Computed values

- ordered Ga0.5Al0.5As(100) slab in Pmn2_1, 4.1 Å slab: DFT-PBE computed band gap 1.92 eV
- ordered In0.5Al0.5P0.5As0.5(11-20) slab in R3m, 6.1 Å slab: HSE06@PBE computed band gap 1.03 eV
- MoTaW2 in Ama2: DFT-r2SCAN computed band gap 0.00 eV
- Ga3AsN2 in Cmc2_1: HSE06+D4 computed band gap 2.36 eV
- GeSe2 in P-3m1, sheet, 2 layers: RPBE+D3 computed band gap 0.00 eV; vs experiment: bulk GeSe2 (amorphous): optical gap = 2.2 eV (optical absorption)
- ordered Bi2Se0.5S2Te0.5 in Cm: PBE+D3 computed band gap 0.46 eV
- antifluorite potassium selenide in Fm-3m: DFT (LDA) computed band gap 2.09 eV
- rock-salt rubidium fluoride(001) slab, 17.2 Å slab: HSE06@PBE computed band gap 6.80 eV; vs experiment: bulk RbF (Fm-3m): band gap = 10.3 eV
- Cu2O in Pn-3m: DFT (LDA) computed band gap 0.61 eV; vs experiment: band gap = 2.2 eV (direct)
- PtSTe in P3m1, (11-20) surface, 9.6 Å film: DFT-r2SCAN computed band gap 0.00 eV
- Ti3Nb2N5 in Immm, (001) surface, 7.6 Å film: DFT-PBEsol computed band gap 0.00 eV
- zinc tungstate in P2/c: HSE06@PBE computed band gap 4.74 eV
- GaZnAu, (10-10) slab, thickness t ≈ 12 Å (ordered-cell indices), Cu substitution at the outermost Au sites: DFT-r2SCAN computed band gap 0.00 eV
- Ag8SO3 in F-43m: r2SCAN+D3(BJ)-ATM computed band gap 0.65 eV
- Ta2LiS4 in P-3m1, 2D sheet, thickness of 2 layers: LDA (VWN) computed band gap 0.00 eV
- PbAs2O6 in P-31m: DFT-PBEsol computed band gap 2.14 eV